IrNiCu₂ intermetallic (#12), -2% biaxial strain in the (100) plane
functional: vdW-DF-cx
density of states within about 0.2 eV of the Fermi level: 0.922 states/eV per atom
mean Fermi velocity: 3.020 10⁵ m/s

potassium iron oxide (KFeO₃) (#221)
functional: PBEsol
density of states within about 0.2 eV of the Fermi level: 0.364 states/eV per atom
spin polarisation near the Fermi level: -43.39 %
shear modulus (Hill average): 96.19 GPa
Young's modulus (Hill average): 232.2 GPa
elastic constant C11: 268.5 GPa
elastic constant C44: 92.30 GPa

BaSrNi₆ intermetallic (#166), at 2 GPa
functional: MS1
density of states within about 0.2 eV of the Fermi level: 0.799 states/eV per atom

La2Ni2SnSiAs2 (P4mm), -0.5% biaxial strain in the (001) plane
functional: r²SCAN
density of states within about 0.2 eV of the Fermi level: 0.562 states/eV per atom
energy relative to the unstrained cell: 0.535 meV/atom
mean in-plane stress, positive in tension: -0.832 GPa

CGeSi₅Sn (#16), +1.5% uniaxial strain along [001]
functional: PBEsol
density of states within about 0.2 eV of the Fermi level: 0.187 states/eV per atom
energy relative to the unstrained cell: 1.353 meV/atom
uniaxial stress, positive in tension: 1.490 GPa

HfAu₄Zn intermetallic (#216)
functional: HSE06
density of states within about 0.2 eV of the Fermi level: 0.244 states/eV per atom

VAl4 (Im-3m)
functional: LDA
remark: doubtful
density of states within about 0.2 eV of the Fermi level: 1.215 states/eV per atom

CuFeGa₂Ir₂Ti₂ (#115), -0.5% biaxial strain in the (001) plane
functional: AM05
density of states within about 0.2 eV of the Fermi level: 0.538 states/eV per atom
spin polarisation near the Fermi level: 22.67 %
largest spin moment on one atom: 0.908 μB

Pd₃SSe₄Te (#156), +1.5% biaxial strain in the (0001) plane, other dimensions held
functional: r2SCAN-L
density of states within about 0.2 eV of the Fermi level: 0.440 states/eV per atom

Mo3Ru2Ni (P-6m2)
functional: PBEsol
density of states within about 0.2 eV of the Fermi level: 0.861 states/eV per atom
shear modulus (Hill average): 113.6 GPa
Young's modulus (Hill average): 300.7 GPa
elastic constant C11: 429.6 GPa
elastic constant C12: 242.1 GPa
elastic constant C13: 175.8 GPa

Ta₂Cd intermetallic (#139)
functional: r2SCAN+SOC
density of states within about 0.2 eV of the Fermi level: 1.040 states/eV per atom
mean Fermi velocity: 3.301 10⁵ m/s

Ba4Pt2AuZn (P-6m2), +1.6% biaxial strain in the (11-20) plane
functional: PBEsol
density of states within about 0.2 eV of the Fermi level: 0.740 states/eV per atom

FePt₃Ni₄ intermetallic (#71)
functional: PBEsol
density of states within about 0.2 eV of the Fermi level: 1.112 states/eV per atom
spin polarisation near the Fermi level: -55.29 %
largest spin moment on one atom: 3.017 μB

IrCuZnGa intermetallic (#119), +1.2% biaxial strain in the (001) plane
functional: r²SCAN
density of states within about 0.2 eV of the Fermi level: 0.310 states/eV per atom
mean Fermi velocity: 7.505 10⁵ m/s
energy relative to the unstrained cell: 1.630 meV/atom
mean in-plane stress, positive in tension: 1.550 GPa

La₅Ag₄Sn intermetallic (#123), +2.25% shear strain between [110] and [001]
functional: r2SCAN+SOC
density of states within about 0.2 eV of the Fermi level: 0.894 states/eV per atom

cobalt oxide (Co₂O) (#162)
functional: MS0
density of states within about 0.2 eV of the Fermi level: 0.413 states/eV per atom
spin polarisation near the Fermi level: -72.49 %
largest spin moment on one atom: 2.179 μB

Au2SnSb (P4/mmm), +1.6% uniaxial strain along [110], other dimensions held
functional: r²SCAN
density of states within about 0.2 eV of the Fermi level: 0.435 states/eV per atom
mean Fermi velocity: 11.66 10⁵ m/s
energy relative to the unstrained cell: 3.149 meV/atom
uniaxial stress, positive in tension: 2.605 GPa

hexagonal close-packed Ni, +1.5% uniaxial strain along [0001]
functional: r²SCAN
density of states within about 0.2 eV of the Fermi level: 1.772 states/eV per atom
mean Fermi velocity: 2.452 10⁵ m/s
spin polarisation near the Fermi level: -84.39 %
largest spin moment on one atom: 0.764 μB
lab value: unstrained Ni (Fm-3m): ordered moment 0.62 μB (for Ni, neutron scattering)

Ca₂Ag₂GaSn₃ intermetallic (#8), at 0.5 GPa
functional: HSE12s
density of states within about 0.2 eV of the Fermi level: 0.320 states/eV per atom

Ti2Ni2In (P4/mbm)
functional: vdW-DF-cx
density of states within about 0.2 eV of the Fermi level: 0.629 states/eV per atom

MnAl intermetallic (#123), +3% uniaxial strain along [110]
functional: r²SCAN
density of states within about 0.2 eV of the Fermi level: 0.520 states/eV per atom
mean Fermi velocity: 5.065 10⁵ m/s
spin polarisation near the Fermi level: -47.05 %
largest spin moment on one atom: 2.733 μB
energy relative to the unstrained cell: 5.896 meV/atom
uniaxial stress, positive in tension: 4.796 GPa
lab value: unstrained MnAl (τ, P4/mmm): ordered moment 1.94 μB (for Mn)

ScRh4In3 (R-3m)
functional: HISS
density of states within about 0.2 eV of the Fermi level: 0.257 states/eV per atom

A15 Nb₃Si (#223), +2.4% biaxial strain in the (111) plane
functional: r²SCAN
density of states within about 0.2 eV of the Fermi level: 1.226 states/eV per atom
energy relative to the unstrained cell: 14.15 meV/atom
mean in-plane stress, positive in tension: 5.741 GPa

lithium cobalt nitride (LiCoN) (#31), +4.5% biaxial strain in the (010) plane, other dimensions held
functional: HSE06
density of states within about 0.2 eV of the Fermi level: 0.319 states/eV per atom